Calculated properties

[r2SCAN] trigonal CSiO4 (space group P-3m1, no. 164): formation energy from the elements = -1.52 eV/atom
[MACE-MPA-0 (machine-learned potential)] Co7AuIn4 (space group P2/m): formation energy from the elements = 0.19 eV/atom
[MACE-MPA-0 (machine-learned potential)] trigonal SnSi4C (space group P3m1, no. 156) (remark: doubtful: it relaxed to a cell whose proportions differ from the given one's by over 8%): formation energy from the elements = 0.39 eV/atom
[PBE] hexagonal LiBaAs (space group P-6m2, no. 187): formation energy from the elements = -0.97 eV/atom
[vdW-DF-C09] 2H-SiC (space group P63mc), started as wurtzite: formation energy from the elements = -0.25 eV/atom [lab value: SiC (phase not stated): formation enthalpy -65.3 kJ/mol (298 K)]
[PBEsol] rhombohedral LuYAl2O6 (space group R32, no. 155): formation energy from the elements = -3.45 eV/atom
[PBEsol] monoclinic ordered Sn0.5Ge0.5Se0.125Te0.875 (space group Cm, no. 8): formation energy from the elements = -0.19 eV/atom
[PW91] Ru5CuAl6 (space group Cmmm) (remark: doubtful: it includes the strain energy of another functional's geometry): formation energy from the elements = -0.62 eV/atom
[PBEsol] monoclinic Y2HfTiO7 (space group Cm, no. 8): formation energy from the elements = -3.45 eV/atom
[MACE-MPA-0 (machine-learned potential)] monoclinic ordered Mg0.125Zn0.875O (space group Pm, no. 6): formation energy from the elements = -1.72 eV/atom
[MACE-MPA-0 (machine-learned potential)] rhombohedral Ni3Pt (space group R-3m, no. 166): formation energy from the elements = 0.03 eV/atom
[PET-OMat-S (machine-learned potential)] orthorhombic GaBP2 (space group I2_12_12_1, no. 24): formation energy from the elements = -0.25 eV/atom
[PBE] monoclinic ZrTa2C3 (space group P2_1/m, no. 11) (remark: doubtful: it includes the strain energy of another functional's geometry): formation energy from the elements = -0.81 eV/atom
[PBEsol] cubic CoTi (space group Pm-3m, no. 221): formation energy from the elements = -0.41 eV/atom [lab value: formation enthalpy -82.6 kJ/mol (298 K, direct synthesis calorimetry)]
[r2SCAN] hexagonal PbGe3 (space group P6_3mc, no. 186) (remark: doubtful: it includes the strain energy of another functional's geometry): formation energy from the elements = 0.19 eV/atom
[MS2] orthorhombic ordered Sn0.25Ge0.25Si0.5O2 (space group Imm2, no. 44) (remark: doubtful: it includes the strain energy of another functional's geometry): formation energy from the elements = -2.09 eV/atom
[PBEsol] hexagonal ScTaSbP (space group P-6m2, no. 187): formation energy from the elements = -0.84 eV/atom
[PET-OMAD-S+D3(BJ) (machine-learned potential)] MgSnN2 (space group R3m): formation energy from the elements = -0.43 eV/atom
[LDA] orthorhombic Pb3Ga5 (space group C222, no. 21): formation energy from the elements = 0.09 eV/atom
[revTPSS] orthorhombic ZrMo3Fe3Ge6 (space group Cmm2, no. 35) (remark: not the ground state; doubtful: it includes the strain energy of another functional's geometry): formation energy from the elements = -0.31 eV/atom
[LDA] NiNbS4 (space group P-6m2) (remark: doubtful: it includes the strain energy of another functional's geometry): formation energy from the elements = -0.77 eV/atom
[PET-OMat-S (machine-learned potential)] TaSi3C4 (space group P3m1): formation energy from the elements = -0.07 eV/atom
[PET-OMAD-S (machine-learned potential)] triclinic Ge2Sb2Te5 (GST-225) (space group P1, no. 1), ordered, space group P1, 50% unlike pairs: formation energy from the elements = -0.08 eV/atom [lab value: Ge2Sb2Te5 (layered tetradymite-like, P-3m1): formation enthalpy -96.16 kJ/mol, or -0.1107 eV/atom (298 K, silver-saturated, extrapolated from 455-505 K, EMF of galvanic cells)]
[PBEsol] CsCl-type LaMg: formation energy from the elements = -0.10 eV/atom [lab value: formation enthalpy -24.3 kJ/mol (298 K)]
[PBE+D3(BJ)] monoclinic ordered Al2S1.5Se1.5 (space group P2/m, no. 10): formation energy from the elements = -0.95 eV/atom
[PET-OMAD-S (machine-learned potential)] cubic Nb2C (niobium subcarbide) (space group Fd-3m, no. 227): formation energy from the elements = -0.49 eV/atom [lab value: Nb2C (phase not stated): formation enthalpy -45.4 kcal/mol (298 K)]
[rSCAN] monoclinic ordered PdGe0.5Si0.5 (space group P2_1/m, no. 11) (remark: doubtful: it includes the strain energy of another functional's geometry): formation energy from the elements = -0.46 eV/atom
[r2SCAN+D3(BJ)-ATM] VPtSSe3 (space group P3m1) (remark: doubtful: it includes the strain energy of another functional's geometry): formation energy from the elements = -0.66 eV/atom
[PBE] Hf3Mn2Ga3 (space group P63/mcm): formation energy from the elements = -0.33 eV/atom
[LDA] tetragonal ordered Sc0.5In0.5N (space group P4/mmm, no. 123): formation energy from the elements = -1.31 eV/atom
[r2SCAN] trigonal PtCuSn2 (space group P-3m1, no. 164) (remark: doubtful: it includes the strain energy of another functional's geometry): formation energy from the elements = -0.32 eV/atom
[PBEsol] WGeSi2O8 (space group P3m1): formation energy from the elements = -2.17 eV/atom